Calculations on a 2D sheet of tin zirconium titanium sulfide (SnZrTiS6) with PBE yield an electron band mass of 0.52 m0.
With PBEsol, we obtain for InAl2As2P (P3m1) (remark: doubtful) an electron band mass of 0.10 m0.
Calculations on SnPtS4 (C2/m) with LDA yield an electron band mass of 0.39 m0.
With r²SCAN, we obtain for KSbO3 (R-3) an electron band mass of 0.45 m0.
With rSCAN, we obtain for Ge5HfN8 (Pm) an electron band mass of 0.26 m0.
With r²SCAN, we obtain for lanthanum yttrium aluminum oxide (LaYAl2O6) (I-42m) (under uniaxial strain of -0.8% in the [100] direction) an electron band mass of 0.63 m0.
With RPBE, we obtain for ordered Mg0.5Cd0.5Sn0.5Ge0.5O3 (R3) (under uniaxial strain of +2% in the [1-100] direction) an electron band mass of 0.24 m0.
With rev-vdW-DF2, we obtain for Zn3SeTe2 (P3m1) an electron band mass of 0.08 m0.
Calculations on α-Ga4GeO8 (C2/m) (at 12 GPa) with PBE yield an electron band mass of 0.28 m0.
With PBE, we obtain for barium lead titanium oxide (BaPbTi2O6) (Pmm2) (using the BaPbZr2O6 cell parameters) (remark: doubtful) an electron band mass of 0.89 m0.
Calculations on gallium aluminum arsenide (Ga2Al5As7) (C2) ((100) in-plane biaxial strain of +3%, no out-of-plane cell relaxation) with PBE yield an electron band mass of 0.07 m0.
With PBEsol, we obtain for ordered CuIn0.5Ga0.5O2 (P-3m1) an electron band mass of 0.46 m0.
Calculations on tin magnesium oxide (SnMgO2) (Aem2) with rev-vdW-DF2 yield an electron band mass of 0.40 m0.
With PBE, we obtain for ordered In0.5Al1.5O3 (R-3) (R3 atomic arrangement with 12% mixed pairs) an electron band mass of 0.39 m0.
With PBE, we obtain for a 2D sheet of yttrium chloride (YCl3) (+0.75% equibiaxial in-plane strain) (remark: doubtful) an electron band mass of 2.47 m0.
Calculations on ordered W0.25Mo0.75S0.75Se1.25 (P3m1) (ε_biax = -3.6% in the (0001) plane) with PBE+D3(BJ) yield an electron band mass of 0.53 m0.
Calculations on indium scandium aluminum oxide (In2ScAlO6) (P-6m2) with PBE yield an electron band mass of 0.27 m0.
With AM05, we obtain for K3Mo2O7Br (P63/mmc) (remark: doubtful) an electron band mass of 3.29 m0.
Calculations on wurtzite ZnSe (ε_biax = +1.5% in the (0001) plane) with GLLB-SC yield an electron band mass of 0.11 m0. In the lab, unstrained ZnSe (F-43m) shows an electron mass of 0.13 m_e.
With GFN1-xTB (tight binding), we obtain for ZrSi5N8 (R-3m) (remark: doubtful) an electron band mass of 2.59 m0.
With WC, we obtain for Al3PAs2 (Cm) (remark: doubtful) an electron band mass of 0.31 m0.
With PBEsol, we obtain for zinc bismuth niobium nitride (Zn2BiNbN4) (Pm) an electron band mass of 0.61 m0.
With PBE, we obtain for ordered Cd0.5Zn0.5Te (Pmm2) (ε_biax = +1% in the (001) plane) an electron band mass of 0.06 m0.
Calculations on ordered AlP0.2As0.4Sb0.4 (Cm) with LDA yield an electron band mass of 0.35 m0.
With r²SCAN, we obtain for calcium yttrium tantalum oxide (CaY2Ta2O9) (I4/mmm) (at p = 4 GPa) an electron band mass of 0.44 m0.
With PBEsol, we obtain for GaIn2BN4 (P3m1) an electron band mass of 0.10 m0.
With r²SCAN, we obtain for a 2D sheet of ordered WS0.5Se1.5 an electron band mass of 0.33 m0.
With PBE, we obtain for GaPSe4 (I-4) (ε_biax = -3.6% in the (001) plane) an electron band mass of 0.75 m0.
Calculations on scandium indium oxide (ScIn3O6) (R32) (R32 atomic arrangement with 50% mixed pairs) with TPSS yield an electron band mass of 0.24 m0.
With PBE+D3, we obtain for ordered In0.375Ga0.625Te0.125Se0.875 (Cm) an electron band mass of 0.09 m0.
Calculations on AgGaSeTe (Cc) (+1.2% biaxial strain in the (001) plane) with PBE (remark: doubtful: the gap is so narrow that the bands may be inverted) yield an electron band mass of 0.05 m0.
Calculations on α-SnSe (Pnma) (+1.2% biaxial strain in the (100) plane) with PBEsol yield an electron band mass of 0.16 m0.